beta-CdO3Te by B3LYP => theoretical band gap 4.23 eV; vs lab value: CdO3Te (phase not stated): band gap 3.9 eV (direct)
tetragonal B4Ce [P4/mbm] by SCAN => volume 10.4 Å³/atom; vs lab value: volume 10.64 Å³/atom (diffraction)
orthorhombic CsHgSe3Y [Cmcm] by r2SCANh => theoretical band gap 2.42 eV; vs lab value: band gap 2.54 eV (single crystal, (001) face, single-crystal optical absorption)
K4Nb2S11 [Pca21] by r²SCAN => lattice constant a 13.283 Å, lattice constant b 7.490 Å, lattice constant c 18.090 Å; vs lab value: a = 13.107, b = 7.471, c = 17.966 Å (293 K, diffraction, on the paper's own axes)
Ruddlesden-Popper Ba2S4Zr, structure from r2SCAN with the rVV10 vdW correction by CAM-B3LYP => theoretical band gap 4.05 eV
double perovskite Ba2GdNbO6 [I4/m] by revPBE => lattice constant a 6.066 Å, lattice constant c 8.659 Å; vs lab value: a = 5.994, c = 8.511 Å (tetragonal)
cubic O3SrTi [Pm-3m] by vdW-DF-cx => theoretical least direct gap 2.21 eV; vs lab value: smallest direct gap 3.77 eV (cubic perovskite, single crystal, 300 K, spectroscopic ellipsometry)
β-Cl4Se, structure from r2SCAN with the rVV10 vdW correction by diffusion Monte Carlo => cohesive energy 1.86 eV per atom
tetragonal CdI6Tl4 [P4/mnc] by vdW-DF2 => theoretical least direct gap 1.79 eV; vs lab value: band gap 2.8 eV (direct)
MnGeP2 [I-42d] by GGA-PBE => volume 20.3 Å³/atom
chalcopyrite As2GeZn [I-42d], r²SCAN-relaxed geometry by G0W0 from r2SCAN => theoretical band gap 1.05 eV; vs lab value: band gap 1.15 eV (chalcopyrite, at Γ)
C49 Si2Zr by optB88-vdW => isotropic shear modulus 91.2 GPa, isotropic Young's modulus 219 GPa, isotropic Poisson's ratio 0.202, elastic constant C11 228 GPa, elastic constant C12 73.8 GPa, elastic constant C13 80.7 GPa; vs lab value: Young's modulus 270 GPa (orthorhombic), Poisson's ratio 0.22
chalcopyrite AgInSe2, structure from r2SCAN with the rVV10 vdW correction by mBJ => theoretical band gap 1.01 eV; vs lab value: band gap 1.19 eV (optical transmission edge)
jadarite B3HLiNaO8Si by r2SCANh => volume 9.8 Å³/atom; vs lab value: volume 9.90 Å³/atom (298 K, diffraction)
cubic Fe2GaMn [Fm-3m] by PBE0 (remark: in its own antiferromagnetic order) => net magnetic moment 0.00 μB/atom
spinel ZnGa2O4 [Fd-3m] by RPBE => highest phonon at Γ with LO-TO splitting 642 cm⁻¹